IrCoSi2 [P2_1, no. 4], (100) slab, film thickness 13.7 Å
functional: revPBE
work function: 4.51 eV

ordered MgSe0.4Te0.6 [C2/m, no. 12], (100) slab, film thickness 13.7 Å
functional: PBE
ionization potential: 5.16 eV

TaZrNb2W2 [Pmma, no. 51]
functional: PBEsol
density of states within about 0.4 eV of the Fermi level: 0.599 states/eV per atom

TiVTe4 [P2/m], sheet, 1 layer
functional: PBE+D3(BJ)
formation energy: -0.34 eV per atom

WTiC2 [P-6m2, no. 187], (11-20) slab, film thickness 5.4 Å
functional: PBEsol
work function: 4.41 eV

Ga2NP [R3m, no. 160]
functional: PBE+D3(BJ)
remark: doubtful: it includes the strain energy of another functional's geometry
formation energy: -0.18 eV per atom

CoPtGeSi [P2_1, no. 4], (100) slab, film thickness 14.4 Å
functional: r2SCAN
remark: doubtful: it includes the strain energy of another functional's geometry
surface energy: 0.76 J/m²

C49 TiSi2 [Cmcm, no. 63], (001) slab, film thickness 3.6 Å
functional: PBEsol
surface energy: 1.94 J/m²

BiIn2SbTe6 [Cm], sheet, 2 layers
functional: PBE+D3(BJ)
mean distance to the nearest neighbour: 2.977 Å
height between the outermost atoms: 17.18 Å
mean spacing of the layers: 9.911 Å

NiPdPt4Ge3 [Pm]
functional: PBE
calculated band gap: 0.00 eV

LiTlGe [P63mc], Sn substituting for Tl, 25% Sn
functional: PBE
density of states within about 0.4 eV of the Fermi level: 0.283 states/eV per atom

PbFCl-type SrFBr, (100) slab, film thickness 10.5 Å
functional: PBEsol
electron affinity: 1.56 eV

OsS2 [Pnnm, no. 58], (100) slab, film thickness 13.5 Å
functional: r2SCAN
mean distance to the nearest neighbour: 2.261 Å
distance between the film's outermost nuclei: 13.12 Å
shortest distance between two atoms: 2.139 Å

CrGeTe2 [P-3m1, no. 164], (10-10) slab, film thickness 10.8 Å
functional: PBE
work function: 4.35 eV

chalcopyrite ZnSnP2 [I-42d, no. 122], (110) slab, film thickness 6.0 Å
functional: HSE06@PBE
ionization potential: 5.62 eV
experimental value: ZnSnP2 (I-42d): ionisation energy = 5.2 eV

TiSn2Se6 [R-3, no. 148], neutral Sn vacancy (V_Sn), 36-atom supercell, referenced to the pure elements
functional: r²SCAN+rVV10
remark: doubtful: it includes the strain energy of another functional's geometry
formation energy: 3.69 eV